DFT results

Compound; Symmetry; System; Theory; Remark; Mean atomic volume [A^3/atom]; expt.
C4S6; P21/c; at 6 GPa; rVV10; -; 15.3; -
VPt2Al4; R-3m; +2% uniaxial strain along [1-100]; SevenNet-l3i5 (machine-learned potential); not the ground state; 15.6; -
CaIrO3-type Ga2O3; -; -; GFN1-xTB (tight binding); -; 10.3; Ga2O3 (C2/m): volume = 10.44 Å³/atom (273 K, diffraction)
Cd7HgSeTe7; #25; -; SevenNet-0 (machine-learned potential); -; 35.7; -
Hf2ZnAl; Pmmm; -; MACE-MPA-0 (machine-learned potential); -; 18.3; -
As3Ge4In4S4Sb; #160; -; PET-OMat-S (machine-learned potential); -; 27.2; -
Fe4GeP3Sr2; #38; -; MACE-MPA-0 (machine-learned potential); -; 16.9; -
Ge4SeTe3; Cm; -; PBEsol; -; 25.0; -
Zr3Co2Cu; P4/mmm; +1% biaxial strain in the (001) plane; MACE-MPA-0 (machine-learned potential); -; 16.8; -
orthorhombic CdCu2GeS4; -; -; PBEsol; -; 19.4; volume = 19.85 Å³/atom (diffraction)
BaNi2Rh3; #191; -; PET-OMat-S (machine-learned potential); -; 17.2; -
B2CaPt6; #191; under 1.5 GPa pressure; r2SCAN+SOC; -; 16.1; -
As4Se7Sn; #164; uniaxial [11-20] strain of +2.4%; r2SCAN+rVV10; -; 23.8; -
Pd5Ti2Zr; #139; -; PBEsol; -; 15.8; -
InNiSe8Ti4; #216; -; vdW-DF2; doubtful; 24.0; -
Cd2PbS3; #15; -; PBEsol; -; 21.5; -